Simulation summary

At the MACE-MPA-0 (machine-learned potential) level, Zn2Ga2O5 (space group R3m) shows a shear modulus (Hill average) of 46.49 GPa, a Young's modulus (Hill average) of 126.8 GPa, an elastic constant C11 of 217.7 GPa, an elastic constant C12 of 150.0 GPa, an elastic constant C13 of 99.60 GPa and an elastic constant C33 of 262.0 GPa. At the HISS level, rhombohedral LaGaO3 shows a theoretical band gap of 6.8 eV. Experiment gives LaGaO3 (Pnma) a band gap of 4.4 eV. According to r2SCAN, TaW2ReP4 (tantalum tungsten rhenium phosphide) (space group No. 5) has a phonon-limited resistivity at 300 K of 22 μΩ cm. At the HSEsol+SOC level, ordered Ta0.5Nb0.5PtPd4 (space group No. 12) (uniaxial strain ∥ [100]: +1.5%) shows a density of states within about 0.4 eV of the Fermi level of 0.422 states/eV per atom. At the HSE06 level, SrSn2Sb2 (strontium tin antimonide) (space group No. 166) (remark: doubtful: it includes the strain energy of another functional's geometry) shows a formation energy of -0.4 eV/atom. At the PBEsol level, RhPdNi2Ge2 (rhodium palladium nickel germanide) (space group No. 99) shows a resistivity times mean free path, ρλ (in the basal plane) of 14.89 10⁻¹⁶ Ω m², a resistivity times mean free path, ρλ (along c) of 18.83 10⁻¹⁶ Ω m², a Poisson's ratio (Hill average) of 0.362, a longitudinal speed of sound in a polycrystal of 5.335 km/s, a transverse speed of sound in a polycrystal of 2.478 km/s and an elastic Debye temperature of 353.4 K. At the r2SCAN level, Sn4S5 (space group I4/m) (+1.2% biaxial strain in the (110) plane) (remark: without LO-TO splitting) shows a highest zone-center phonon frequency of 210 cm-1. At the PBEsol level, ordered KAgSe0.5Te0.5 (space group No. 187) shows a bulk modulus of 29 GPa. According to PBEsol, ordered Mg0.4Hg0.2Zn0.4Te (space group No. 160) (at 0.5 gigapascals) has a lowest optical phonon at the zone centre (negative if imaginary) of 16.04 cm⁻¹. According to MACE-MPA-0 (machine-learned potential), Ta2NbV3Mn6 intermetallic (space group No. 65) has a shear modulus (Hill average) of 86.90 GPa, a Young's modulus (Hill average) of 232.7 GPa, a highest zone-centre vibration of the computed cell of 281.6 cm⁻¹, an energy of mixing from NbVMn2 and TaVMn2 in the P4/mmm structure of -0.951 meV/atom, a Poisson's ratio (Hill average) of 0.339 and a longitudinal speed of sound in a polycrystal of 6.025 km/s. At the WC level, LaTi2GaC (lanthanum titanium gallium carbide) (space group No. 123) shows a density of states within about 0.2 eV of the Fermi level of 0.971 states/eV per atom, a spin polarisation near the Fermi level of 8.11 % and a largest spin moment on one atom of 0.103 μB. At the PET-OMAD-S (machine-learned potential) level, BiGaF6 (bismuth gallium fluoride) (space group No. 148) (+0.5% biaxial strain parallel to (11-20)) shows a lowest optical phonon at the zone centre (negative if imaginary) of 92.23 cm⁻¹. According to HSE06, Fe3Ti2Si (iron titanium silicide) (space group No. 164) has a theoretical band gap of 1.6 eV. At the rev-vdW-DF2 level, 2H-SnS2 (space group P-3m1) shows a theoretical band gap of 1.1 eV. Experimentally, SnS2 (P-3m1) has a band gap of 2.3 eV (hexagonal). According to SevenNet-0 (machine-learned potential), BaPb3Ga4O10 (barium lead gallium oxide) (space group No. 1) has a volume of 16 Å³/atom. According to rigid-ion Morse (force field), CaZrO3 (calcium zirconium oxide) (space group No. 161) has a shear modulus (Hill average) of 87.68 GPa, a Young's modulus (Hill average) of 227.1 GPa, an elastic constant C11 of 314.5 GPa, an elastic constant C12 of 138.1 GPa, an elastic constant C13 of 137.2 GPa and an elastic constant C33 of 227.4 GPa. When CaZrO3 (Pnma) is measured, the Young's modulus is 180 GPa (ceramic). At the PET-OMat-S (machine-learned potential) level, HfRh2Ga intermetallic (space group No. 139) shows a shear modulus (Hill average) of 73.08 GPa, a Young's modulus (Hill average) of 194.1 GPa, an elastic constant C11 of 252.6 GPa, an elastic constant C12 of 151.2 GPa, an elastic constant C13 of 156.3 GPa and an elastic constant C33 of 255.8 GPa. At the PBEsol level, CdAs2 (cadmium arsenide) (space group No. 98) (-2% biaxial strain parallel to (001)) shows an energy relative to the unstrained cell of 4.070 meV/atom and a mean in-plane stress, positive in tension of -1.220 GPa. At the r2SCAN level, Pb4SSe2Te (space group R3m) (+3% biaxial strain in the (11-20) plane, other dimensions held) shows a lowest optical phonon at the zone centre (negative if imaginary) of 30.23 cm⁻¹. According to HISS, MgLaAg2Hg2 intermetallic (space group No. 164) has a density of states within about 0.2 eV of the Fermi level of 0.509 states/eV per atom, an elastic constant C11 of 103.2 GPa, an elastic constant C12 of 59.73 GPa, an elastic constant C13 of 43.94 GPa, an elastic constant C33 of 74.39 GPa and an elastic constant C44 of 0.51 GPa. At the r2SCAN level, TaCu intermetallic (space group No. 187) (lattice fixed to that of TaAl) shows a density of states within about 0.2 eV of the Fermi level of 0.610 states/eV per atom, a mean Fermi velocity of 4.275 10⁵ m/s, a Drude plasma energy (mean over directions) of 4.436 eV, a Drude plasma energy (in the basal plane) of 4.482 eV, a Drude plasma energy (along c) of 4.341 eV and a resistivity times mean free path, ρλ (mean over directions) of 12.40 10⁻¹⁶ Ω m². At the PBEsol level, CdLa2SiO6 (space group No. 148) shows a theoretical band gap of 3.8 eV. At the vdW-DF-cx level, Y2N (yttrium nitride) (space group No. 141) shows a density of states within about 0.2 eV of the Fermi level of 0.953 states/eV per atom. According to HSE06, BaZrSb2O8 (space group No. 164) (lattice fixed to that of BaZrP2O8) has a mean distance to the nearest neighbour of 1.910 Å and a mean distance from the Sb site to its 4 nearest neighbours of 1.817 Å. At the MACE-MPA-0 (machine-learned potential) level, PrNiB2 (praseodymium nickel boride) (space group No. 38) (remark: not the ground state; doubtful: it relaxed to a cell whose proportions differ from the given one's by over 8%) shows a lowest optical phonon at the zone centre (negative if imaginary) of 117.6 cm⁻¹. At the HSE06 level, Mg3CdHg2Se2Te4 (space group No. 1) shows a volume of 32 Å³/atom. According to PBEsol, Mg3Ir2RhSn3 (space group P-62m) has a phonon-limited resistivity at 300 K of 23 μΩ cm. According to PBEsol, SrPd2SiAs (space group No. 107) has a volume of 19 Å³/atom. According to r2SCAN, Sc2Hf2O7 (space group C2/m) has a lowest optical phonon at the zone centre (negative if imaginary) of 38.66 cm⁻¹. According to HSE06, AgBa2Br5 (silver barium bromide) (space group No. 15) has a theoretical smallest direct gap of 3.649 eV. According to BLYP, AuPdSb (gold palladium antimonide) (space group No. 198) (remark: doubtful: it includes the strain energy of another functional's geometry) has a formation energy of -0.1 eV/atom. At the rVV10 level, LiScNiPb (space group F-43m) (remark: without LO-TO splitting) shows a highest zone-center phonon frequency of 362 cm-1.